DFT results

formula	symmetry	case	experimental value	theory	remark	result
PdIn	Pm-3m	-1.6% uniaxial strain along [110]	-	DFT (r2SCAN)	-	lowest optical phonon at the zone centre (negative if imaginary) 132.2 cm⁻¹
ordered K2S0.5Se0.5	R-3m, No. 166	-	-	hybrid DFT (HSE06)	-	calculated band gap 3.06 eV
SnCd2SiAs4	I-42m, No. 121	under uniaxial strain of +1.2% in the [100] direction	-	MACE-MPA-0 (machine-learned potential)	-	volume 27.2 Å³ per atom
SnGaPt10	P-1, No. 2	-	-	hybrid DFT (HSE06)	-	volume 15.4 Å³ per atom
Nb2NaRbO6	Pm, No. 6	-	-	DFT (r2SCAN)	doubtful: the cell's symmetry or starting geometry may have kept it from a lower structure	lattice constant a 4.195 Å; lattice constant b 3.954 Å; lattice constant c 7.898 Å; β of the conventional cell 90.02 °
SnSi6C	P-42m, No. 111	-	-	GFN1-xTB (tight binding)	-	volume 19.7 Å³ per atom
ordered Mg0.6Zn0.4Te	I-4m2, No. 119	+2.25% strain along [001], no Poisson relaxation	-	DFT (r2SCAN)	-	mean distance to the nearest neighbour 2.739 Å; shortest distance from Te to its first shell of neighbours 2.694 Å; longest distance from Te to its first shell of neighbours 2.808 Å
ThCs2IBr5	Cm, No. 8	-	-	DFT (PBEsol)	doubtful	hole mass (harmonic mean over directions) 2.994 m_e
GeSSe	P-3m1, No. 164	-	-	optB88-vdW	-	lowest optical phonon at the zone centre (negative if imaginary) 25.66 cm⁻¹
Zn2PdNiAs2	P-4m2, No. 115	+1.5% strain along [100], no Poisson relaxation	-	hybrid DFT (HSE06)	-	calculated band gap 0.00 eV
silicon disulfide (SiS2)	P4_2/mnm, No. 136	-	SiS2 (Ibam): cohesive energy = 4.21 eV per atom (heats of formation)	AFQMC	-	cohesive energy 3.997 eV/atom
RuZr3	Immm, No. 71	-	-	PET-MAD-S 1.6 (machine-learned potential)	without LO-TO splitting	top optical phonon 219 cm⁻¹
CuAu	I4_1/amd, No. 141	-	CuAu (P4/mmm): volume = 14.39 Å³/atom (diffraction)	MS0	-	volume 14.1 Å³ per atom
SnZn3Te4	I-42m, No. 121	-	-	DFT (PBEsol)	without LO-TO splitting	top optical phonon 185 cm⁻¹
Sn7Ge3PbSi	P3m1, No. 156	under 4.5 GPa pressure	-	DFT (r2SCAN)	-	volume 28.9 Å³ per atom
rock-salt CaO	Fm-3m	-	volume = 13.92 Å³/atom (300 K, diffraction)	DFT (LDA)	-	volume 13.1 Å³ per atom